DFT results

r2SCAN gives monoclinic ordered MgNi₅As₁.₅P₀.₅ (space group C2, monoclinic) ((010) biaxial strain, ε = +3%) an atomic volume of 13.2 Å³ per atom.

HSE06 gives Na3PSe4 (space group Pmn21) an atomic volume of 30.2 Å³ per atom.

TPSS predicts that Na3AlF6 (space group I4/mmm) has an atomic volume of 14.7 Å³ per atom. Measurements on Na3AlF6 (P21/c) find a volume of 11.79 Å³/atom (295 K, diffraction).

revTPSS gives chromium gallium carbide MAX phase (space group P6₃/mmc, hexagonal) an atomic volume of 10.8 Å³ per atom.